DFT results

[r2SCAN] Zr3Nb2C5 in No. 139: mean density of states in a window of roughly ±0.2 eV centred on EF = 0.279 states/eV per atom
[PBEsol] CuH in P63mc, -2% biaxial strain in the (10-10) plane (remark: without LO-TO splitting): ω_max(Γ) = 1209 cm-1
[PBE] Cd2SeS in No. 31, (001) in-plane biaxial strain of +1.5%: a = 4.352 Å, lattice constant b = 8.718 Å, length of lattice vector c = 5.928 Å, density ρ = 4.959 g/cm^3, mean NN distance = 2.604 Å, minimum distance from Se to its nearest neighbors = 2.677 Å
[r2SCAN] BaMnSb2 in No. 139, +0.75% [110] uniaxial strain: V/N = 31.1 Å³/atom; vs measured: unstrained BaMnSb2 (I4/mmm): volume = 31.22 Å³/atom (diffraction)
[PBEsol] thortveitite-type In2Ge2O7: a = 6.658 Å, lattice constant b = 8.869 Å, length of lattice vector c = 4.961 Å, density ρ = 5.644 g/cm^3, mean NN distance = 1.823 Å, conventional-cell β = 102.1 degrees; vs measured: a = 6.647, b = 8.773, c = 4.918 Å (300 K, X-ray diffraction, on the paper's own axes)
[revPBE] ScGaAs2O8 in No. 81: E_form = -1.73 eV/atom
[PBE] B4AlSbAs4 in No. 8, shear strain of +1.5% between the [010] and [001] directions: calculated energy band gap = 0.60 eV
[PBE] SnSSe, 2D sheet, using the WSSe cell parameters: mean density of states in a window of roughly ±0.2 eV centred on EF = 0.668 states/eV per atom
[PET-OMat-S (machine-learned potential)] Mn3Ga in No. 223: frequency of the lowest Γ-point optical mode (negative values denote imaginary frequencies) = 119.6 cm-1
[PBEsol] HfZrSn2O8 in No. 89: density ρ = 7.900 g/cm^3, mean NN distance = 2.036 Å, a = 5.153 Å, length of lattice vector c = 5.027 Å, Sn-site bond length averaged over the 4 nearest neighbours = 2.003 Å
[PBEsol] TiSO5 in No. 62, (001) in-plane biaxial strain of -1.6%: strain-induced change in total energy = 4.500 meV atom⁻¹, mean in-plane stress (negative in compression) = -3.027 GPa
[r2SCAN] Y3CrO6 in No. 36: highest spin magnetic moment among all atomic sites = 2.830 μB
[r2SCAN] InGa2P3 in No. 8, +0.75% [100] uniaxial strain: mh* (harmonic average over directions) = 0.282 m_e
[PBEsol] Bi2FeNiO6 in R3, +2.25% uniaxial strain along [0001], other dimensions held: mean density of states in a window of roughly ±0.2 eV centred on EF = 0.494 states/eV per atom, spin polarization near EF = -97.82 %, highest spin magnetic moment among all atomic sites = 1.981 μB, strain-induced change in total energy = 2.480 meV atom⁻¹, uniaxial stress σ (positive in tension) = 3.401 GPa
[rev-vdW-DF2] Ge2C3 in No. 160, using the Si2C3 cell parameters: mean NN distance = 1.749 Å, mean first-shell distance ⟨R⟩ for the Ge site = 1.851 Å
[LDA] LiGaO2 in No. 123, ε = +1.6% along [001], all other strain components zero: frequency of the lowest Γ-point optical mode (negative values denote imaginary frequencies) = 161.3 cm-1
[PBEsol] LuHf2Zr in No. 25: B0 = 91 GPa
[PBE] Sr2ZrTiO6 in No. 123 (remark: without LO-TO splitting): ω_max(Γ) = 787 cm-1
[PBE] Sc2InBN4 in No. 156: E_form = -0.66 eV/atom
[PBE+rVV10L] PAsO4 in No. 62, (001) in-plane biaxial strain of -2.4%: effective mass of electrons = 1.11 m_e
[r2SCAN] YInO3 in No. 155: effective mass of electrons = 0.35 m_e
[PBEsol] Al3NP2 in C222, +2% uniaxial strain along [100], other dimensions held: strain-induced change in total energy = 3.317 meV atom⁻¹, uniaxial stress σ (positive in tension) = 3.285 GPa
[PBE] double perovskite Ba2CoWO6, (001) in-plane biaxial strain of -1.5%: mean density of states in a window of roughly ±0.2 eV centred on EF = 0.434 states/eV per atom, spin polarization near EF = -99.76 %, highest spin magnetic moment among all atomic sites = 2.562 μB; vs measured: unstrained Ba2CoWO6 (cubic double perovskite, rock-salt ordered, Fm-3m): ordered moment = 2 μB (powder, for Co, 2 K, neutron diffraction)
[PBEsol] MnVPSb in No. 156, 2 GPa: mean density of states in a window of roughly ±0.2 eV centred on EF = 0.571 states/eV per atom, spin polarization near EF = -30.92 %, highest spin magnetic moment among all atomic sites = 1.992 μB